Computed values

LiBO2 [P21/c], -1.5% uniaxial strain along [001]
functional: revPBE+D3
remark: doubtful
conduction-band effective mass: 0.64 m₀

WNbTe4, two-dimensional crystal, uniaxial strain of +3% parallel to the shortest primitive vector, no Poisson relaxation
functional: DFT-PBEsol
E_vac − E_F: 5.07 eV

wurtzite indium antimonide
functional: DFT-PBEsol
remark: without LO-TO splitting
ω_max(Γ): 175 cm^-1
experimental value: InSb (zinc blende, F-43m): highest zone-centre phonon = 180 cm⁻¹ (Raman spectroscopy)

rutile HfO2 [P42/mnm]
functional: DFT-PBE
cell volume per atom: 12.5 Å3/atom
experimental value: HfO2 (P21/c): volume = 11.53 Å³/atom (diffraction)

monoclinic InBAl2As4 [Pm, no. 6]
functional: PBE0
computed E_g: 1.93 eV

ordered W0.5Mo0.5Se2, two-dimensional crystal, ΔL/L_0 = +3.6% along the in-plane direction orthogonal to a shortest lattice vector, other dimensions clamped
functional: DFT-PBE
E_vac − E_CBM: 3.77 eV

TaSbO5 [I4mm]
functional: r2SCAN+rVV10
computed E_g: 2.51 eV

WC-type niobium nitride, +1% [0001] uniaxial strain
functional: DFT-PBE
cell volume per atom: 11.2 Å3/atom
experimental value: unstrained NbN (P-6m2): volume = 10.44 Å³/atom (diffraction)

Cd2MgZnSe4 [P2221]
functional: MACE-MPA-0 (machine-learned potential)
bulk elastic modulus: 44 GPa

orthorhombic WReSnNbS8 [Pmm2, no. 25]
functional: r2SCAN+D3(BJ)
DOS near E_F (about ±0.4 eV): 0.323 states/eV per atom

monoclinic BiSb3Te6 [Cm, no. 8], +1% (001) biaxial strain
functional: PBE+D3(BJ)
cell volume per atom: 31.5 Å3/atom

AgNi2Al [P3m1], -1.2% biaxial strain in the (10-10) plane
functional: EAM (force field)
cell volume per atom: 14.0 Å3/atom

Zr2NbC [P63/mmc]
functional: DFT-PBEsol
E_form: -0.33 eV atom⁻¹

orthorhombic Mo2TaTi [Imm2, no. 44], +1% (100) biaxial strain
functional: DFT-PBEsol
longest Mo–X distance (X = first-shell neighbor): 2.782 angstrom
relative change in the (100) interplanar spacing: -0.825 %

monoclinic ordered Si0.5Ge0.125Sn0.375 [P2, no. 3], +3% [010] uniaxial strain
functional: GFN1-xTB (tight binding)
cell volume per atom: 25.0 Å3/atom

hexagonal ordered MnSe0.5Te0.5 [P-6m2, no. 187], +1.2% (0001) biaxial strain
functional: DFT-PBE
cell volume per atom: 21.4 Å3/atom

monoclinic ordered Si0.5Ge2.5N4 [Cc, no. 9]
functional: DFT-r2SCAN
remark: doubtful
harmonic mean of the directional hole effective masses: 1.502 m₀

tetragonal AlTiBi2O6 [P4/mmm, no. 123]
functional: DFT-r2SCAN
remark: doubtful: it includes the strain energy of another functional's geometry
E_form: -2.14 eV atom⁻¹

rock salt scandium arsenide
functional: PET-MAD-S 1.6 (machine-learned potential)
E_form: -1.60 eV atom⁻¹
experimental value: formation enthalpy = -268 kJ/mol (298 K, thermochemical tables)

GaAlO3 [R3c], -0.5% uniaxial strain along [1-100]
functional: DFT-HSE06
computed direct gap E_g,dir: 5.884 eV
experimental value: GaAlO3 (alloy, R-3c): band gap = 6.45 eV (film, XPS energy-loss onset)

monoclinic BiSbS3 [C2, no. 5], +3.6% (100) biaxial strain
functional: PBE+D3(BJ)
remark: doubtful: it relaxed to a cell whose proportions differ from the given one's by over 8%
harmonic mean of the directional hole effective masses: 0.737 m₀
total energy per atom referenced to zero strain: 12.54 meV per atom
⟨σ_∥⟩ (tension positive): 2.120 GPa

SnGe2SiO8 [C2/m]
functional: rigid-ion Morse (force field)
remark: without LO-TO splitting
ω_max(Γ): 961 cm^-1

silicon-III
functional: MACE-MPA-0 (machine-learned potential)
cell volume per atom: 18.4 Å3/atom
experimental value: volume = 18.26 Å³/atom (diffraction)

beta-germanium nitride [P63/m, no. 176]
functional: r2SCAN+D3(BJ)
ε(0): 9.3
experimental value: Ge3N4 (phase not stated): static permittivity = 6.5 (film)